## Ca3Al2O6 [R-3m]
hybrid DFT (HSE06) results
calculated band gap: 4.7 eV

## VSe [P63/mmc]
hybrid DFT (HSE06) results
calculated band gap: 2.7 eV

## RaMn2As2 [I4/mmm]
hybrid DFT (HSE06) results
calculated band gap: 1.1 eV

## Sm2Ti2O5S2 [I4/mmm]
hybrid DFT (HSE06) results
remark: 4f levels left out
calculated band gap: 2.0 eV
expt.: band gap 2.0 eV

## SrLu2Se4 [Pnma]
hybrid DFT (HSE06) results
calculated band gap: 2.2 eV

## SrErAuTe3 [Cmcm]
hybrid DFT (HSE06) results
remark: 4f levels left out
calculated band gap: 1.2 eV

## In2Se2S [Cc]
hybrid DFT (HSE06) results
calculated band gap: 2.0 eV

## strontium monoaluminate [P21]
G0W0 with spin-orbit coupling results
calculated band gap: 7.3 eV
expt.: band gap 6.5 eV

## Tm2Te5O13 [P-1]
hybrid DFT (HSE06) results
remark: 4f levels left out
calculated band gap: 4.2 eV

## Hg2Sb3Cl [C2/c]
DD-r2SCANH with spin-orbit coupling results
calculated band gap: 1.1 eV

## Ni16Ti7GeO32 [P-43m]
hybrid DFT (HSE06) results
calculated band gap: 4.3 eV

## Cs2Si2Se5 [C2/c]
hybrid DFT (HSE06) results
calculated band gap: 3.5 eV